compound	symmetry	case	functional	remark	result	measured
WReS3Se	P3m1	-	r2SCAN+rVV10	-	net magnetization 0.13 Bohr magnetons per atom	-
rhombohedral ordered Si1.5Ge1.5N4	R3, No. 146	+4.5% strain along [0001], no Poisson relaxation	MACE-MPA-0 (machine-learned potential)	-	E_strained − E_unstrained 26.15 meV/atom; uniaxial stress (+ tensile, − compressive) 16.47 GPa	-
trigonal LaAlO3 (lanthanum aluminum oxide)	P3m1, No. 156	-	B3LYP	-	calculated band gap 4.39 eV	LaAlO3 (amorphous): band gap = 5.6 eV
rhombohedral ordered Mg0.5Zn0.5O	R-3m, No. 166	uniaxial strain ε = -2.25% along [0001]	rigid-ion Morse (force field)	-	average volume per atom 9.2 Å^3/atom	-
orthorhombic intermetallic BaLaAl8	Cmmm, No. 65	-	AM05	doubtful	density of states N(E) averaged over approximately E_F ± 0.2 eV 0.394 states/eV per atom	-
CsCl-type ScRu	-	+0.75% isotropic strain within the (001) plane	GGA-PBE	-	density of states N(E) averaged over approximately E_F ± 0.2 eV 0.978 states/eV per atom; Fermi velocity averaged over the Fermi surface 4.911 10⁵ m/s; E_strained − E_unstrained 1.363 meV/atom; average in-plane stress (tensile positive) 1.937 GPa	-
CuSe	F-43m	-	LDA	doubtful: it includes the strain energy of another functional's geometry	formation energy per atom -0.10 eV/atom	CuSe (α, P63/mmc): formation enthalpy = -39.5 kJ/mol (298.15 K, direct synthesis calorimetry)
rhombohedral ordered CdSe0.5Te0.5	R-3m, No. 166	-	rSCAN	-	density of states N(E) averaged over approximately E_F ± 0.2 eV 0.225 states/eV per atom; Fermi velocity averaged over the Fermi surface 4.504 10⁵ m/s	-
full-Heusler Co2MnSi	-	-	PBE+D2	doubtful: it includes the strain energy of another functional's geometry	formation energy per atom -0.44 eV/atom	formation enthalpy = -169.6 kJ/mol (powder, 298 K, high-temperature direct synthesis calorimetry)
Mn2SbPO6	Cmcm	-	r²SCAN	-	calculated band gap on the k-point mesh, which may exceed the true gap (0 if below 0.1 eV) 2.29 eV	-
orthorhombic intermetallic AuSn2	Pbca, No. 61	+1.5% equibiaxial strain in (001), other strain components zero	PET-MAD-S 1.6 (machine-learned potential)	-	E_strained − E_unstrained 5.885 meV/atom; average in-plane stress (tensile positive) 2.433 GPa	-
orthorhombic SnC (tin carbide)	Imm2, No. 44	-	LDA	doubtful: it includes the strain energy of another functional's geometry	formation energy per atom 1.06 eV/atom	-
trigonal intermetallic PdNiAu2Sn4	P-3m1, No. 164	-	vdW-DF-C09	-	density of states N(E) averaged over approximately E_F ± 0.2 eV 0.427 states/eV per atom	-
hexagonal WSiC2	P6_3mc, No. 186	+3% equibiaxial strain in (0001), other strain components zero	GGA-PBE	-	density of states N(E) averaged over approximately E_F ± 0.2 eV 0.483 states/eV per atom; E_strained − E_unstrained 31.89 meV/atom; average in-plane stress (tensile positive) 13.61 GPa	-
Ga5Al3As2Sb6	Pm	+1.6% uniaxial strain along [010]	GGA-PBEsol	-	unit-cell edge length a 7.297 Å; b 4.321 Å; unit-cell edge length c 13.95 Å; crystallographic density D_x 4.947 g/cm³; mean nearest-neighbor separation 2.572 Å; shortest As nearest-neighbour distance 2.479 Å	-
zinc blende silicon carbide	-	uniaxial strain ε = +1.5% along [110]	HSE	-	calculated E_g^dir 5.621 eV	unstrained SiC (3C, F-43m): smallest direct gap = 6.0 eV (298 K)
cubic intermetallic LiCaAuAl	F-43m, No. 216	-	WC	-	density of states N(E) averaged over approximately E_F ± 0.2 eV 0.469 states/eV per atom; Fermi velocity averaged over the Fermi surface 5.234 10⁵ m/s	-
PbSe	-	sheet	PW91	-	electron effective mass m* 0.12 m_e	-
antifluorite rubidium sulphide	-	pressure: 1 GPa	PBEsol+D3(BJ)	-	calculated E_g^dir 2.616 eV	-
SnSi3C4	Pm	-	GGA-PBEsol	-	formation energy per atom 0.70 eV/atom	-
trigonal selenium	P3_121, No. 152	-	r²SCAN	-	average volume per atom 28.6 Å^3/atom	volume = 27.26 Å³/atom (diffraction)
CdI2-type hafnium disulphide	-	+0.8% isotropic strain within the (0001) plane	PBE+D3(BJ)	-	calculated E_g^dir 1.814 eV	-
tetragonal SbSe3	P4/mmm, No. 123	+5.4% shear, axes [001] and [100]	r²SCAN	-	lowest zone-centre optic mode frequency (negative when imaginary) 42.51 cm⁻¹	-
orthorhombic intermetallic Fe7Co	Immm, No. 71	+1% equibiaxial strain in (001), other strain components zero	MEAM (force field)	-	E_strained − E_unstrained 3.111 meV/atom; average in-plane stress (tensile positive) 4.154 GPa	-